[r2SCAN] wurtzite aluminum antimonide, +1.6% biaxial strain in the (0001) plane: average volume per atom = 30 Å³ per atom [expt.: unstrained AlSb (F-43m): volume 28.86 Å³/atom (diffraction)]
[PBE] NiGaAs in F-43m, #216 (remark: without LO-TO splitting): top zone-centre optical mode = 190 1/cm
[LDA] HfVPtTe₆ in P3m1, #156: density of states within about 0.2 eV of the Fermi energy = 0.514 states/eV per atom, spin polarisation near the Fermi level = 51.72 %, maximum atom-resolved spin moment = 1.458 Bohr magnetons
[r2SCAN] Rb₂LiFeF₆ in R-3m, #166: maximum atom-resolved spin moment = 4.290 Bohr magnetons
[SCAN] platinum monogermanide in P-3m1, #164 (remark: doubtful: it relaxed to a cell whose proportions differ from the given one's by over 8%): calculated E_g = 0.0 eV [expt.: PtGe (phase not stated): band gap 0 eV (a metal, no gap)]
[HSE06@PBE] LaYAl₂O₆ in R32, #155, -2.4% biaxial strain in the (0001) plane: calculated smallest direct gap = 6.456 eV
[PBEsol] VCo₄Ni₃Si₄ in Pm, #6: E_f = -0.5 eV/atom
[PET-MAD-S 1.6+D3(BJ) (machine-learned potential)] yttrium tantalate in P2₁, #4, +3.38% shear strain between [001] and [010]: energy difference ΔE with respect to the unstrained lattice = 3.174 meV per atom, τ_shear = 2.610 GPa
[HSE06@PBE] monoclinic sodium carbonate: calculated E_g = 6.1 eV
[PET-OMat-S (machine-learned potential)] LaSi2 in P6/mmm: E_f = -0.6 eV/atom [expt.: LaSi2 (I41/amd): formation enthalpy -183 kJ/mol (298 K)]
[PBEsol] Li₈HfO₆ in R-3, #148, -1.5% biaxial strain in the (0001) plane: calculated E_g = 5.5 eV
[r2SCAN] Li₂BiNbO₆ in R-3, #148: m_h* (harmonic average over directions) = 1.998 m₀